DFT results

Task: estimate the WC result for spinel ZnIn2O4 (space group Fd-3m) (-2.4% uniaxial strain along [001]).
Answer: average volume per atom 13 Å^3/atom

Measurements on WO3 (P4/nmm) find a volume of 13.83 Å³/atom (diffraction).
Task: estimate the rev-vdW-DF2 result for tetragonal tungstic oxide (space group P4/nmm).
Answer: average volume per atom 14 Å^3/atom